DFT results

| crystal | symmetry | system | theory | remark | result | experiment |
|---|---|---|---|---|---|---|
| B1 lead selenide | - | uniaxially strained by +2% along [110] | GFN1-xTB (tight binding) | - | energy relative to the unstrained cell 2.111 meV/atom; uniaxial stress, positive in tension 1.321 GPa | - |
| fluorite-type lutetium dihydride | - | (110) biaxial strain, ε = -0.75% | r²SCAN+D3(BJ) | - | volume 10.2 Å³/atom | unstrained LuH2 (Fm-3m): volume = 10.62 Å³/atom (diffraction) |
| CoNi3Ge2Si2 | Pm | - | SevenNet-0 (machine-learned potential) | - | bulk modulus 156 GPa | - |
| YScGa2O6 | P-3m1 | (10-10) biaxial strain, ε = -1.5% | r²SCAN | - | lattice constant c 11.52 Å; density 5.302 g/cm³; mean distance to the nearest neighbour 1.968 Å; shortest distance from Ga to its first shell of neighbours 1.893 Å; longest distance from Ga to its first shell of neighbours 1.978 Å; strain normal to the (10-10) plane 1.573 % | - |
| FeHf2NbO8 | Cmm2 | - | r²SCAN | - | volume 11.8 Å³/atom | - |
| TaMo5 | Cmmm | (001) biaxial strain, ε = -1% | vdW-DF-cx | doubtful: the average over energy may be far from the value at the Fermi level itself, and can even change the other way | density of states within about 0.2 eV of the Fermi level 0.536 states/eV per atom | - |
| LaScBr4Cl2 | Pm | +0.75% uniaxial strain along [001] | HSEsol | - | theoretical smallest direct gap 3.595 eV | - |
| Sn4C3Ge | P-4m2 | - | PBE+D3(BJ) | - | lowest optical phonon at the zone centre (negative if imaginary) 53.26 cm⁻¹ | - |
| LaPd2In | P63/mmc | external pressure of 8 GPa | r²SCAN | - | volume 20.5 Å³/atom | LaPd2In (P63/mmc) at ambient pressure: volume = 21.84 Å³/atom (293 K, diffraction) |
| iron(III) tantalate | P21/c | - | PBEsol | not the ground state | volume 11.2 Å³/atom | - |
| yttrium oxyorthogermanate | C2/c | +2.4% equibiaxial strain in (100), other strain components zero | PET-OMat-S (machine-learned potential) | - | energy relative to the unstrained cell 9.966 meV/atom; mean in-plane stress, positive in tension 4.417 GPa | - |
| ordered Zr0.375Hf0.625Si | Pmm2 | external pressure of 2 GPa | PBE | - | volume 17.7 Å³/atom | - |